First-principles data

crystal  symmetry  case  theory  remark  result  observed
MgGa2  Pbam  -  r2SCAN  -  volume 18.5 Å³ per atom  MgGa2 (P63/mmc): volume 19.01 Å³/atom (diffraction)
tetragonal Ag3CuS2 (silver copper sulfide)  I41/a  -  HSE06  with a line 92% as strong at 187 cm⁻¹  strongest Raman line between 150 and 450 cm⁻¹ in HSE06 310 cm⁻¹  -
tetragonal Hf-Mn-Ga compound HfMn2Ga5  I4/mmm  -  r2SCAN  -  formation energy -0.32 eV per atom  -
orthorhombic Ti3SnO8 (titanium tin oxide)  Immm  -  HSE06  -  calculated least direct gap 3.39 eV; calculated band gap with spin-orbit coupling 3.39 eV  -
hexagonal Co-Ni compound Co5Ni  P-62m  -  r2SCAN  -  volume 10.6 Å³ per atom  -
AsHS2  Pna21  (100) surface  r2SCAN  -  ionization energy 6.24 eV  -
Ba2In2Bi3  C2/m  -  r2SCAN  -  spin polarisation of the current, negative for the minority spin 0.00 %; lowest plasma frequency of any direction 0.69 eV; highest plasma frequency of any direction 2.15 eV; resistivity times mean free path 85.2 10⁻¹⁶ Ω m²; resistivity times mean free path, along the best axis 52.7 10⁻¹⁶ Ω m²; resistivity times mean free path, along the worst axis 436.9 10⁻¹⁶ Ω m²  -
monoclinic Pt6Si5 (platinum silicide)  P21/m  (21-3) surface  r2SCAN  -  work function 5.10 eV  -
triclinic Bi3Mo2O12Sb  P1  -  r2SCAN  -  hole mass in the heaviest direction 19.11 mₑ; holes' distance to the next band at their edge 0.58 eV; holes' least distance to the next band, among the states near their edge 0.48 eV; distance from the holes' edge to the other spin's 0.00 eV  -
hexagonal SrIn2As2 (strontium indium arsenide)  P63/mmc  -  Boltzmann equation in r2SCAN+rVV10  without scattering by electrons  ratio of the best direction's lattice thermal conductivity to the worst's at 300 K by the Boltzmann equation in r2SCAN 1.36; lattice thermal conductivity in its worst direction at 300 K by the Boltzmann equation in r2SCAN 4.38 W/(m K); mean lattice thermal conductivity in r2SCAN with dispersion forces at 300 K 5.4 W/(m K)  -
orthorhombic PbLu2Se4 (lead lutetium selenide)  Pnma  (101) surface  r2SCAN  -  surface energy 0.59 J/m²  -
tetragonal AgZn2GaS4 (silver zinc gallium sulfide)  I-42m  -  perturbation theory (r2SCAN)  -  electronic permittivity, as AMSET was given it 5.9  -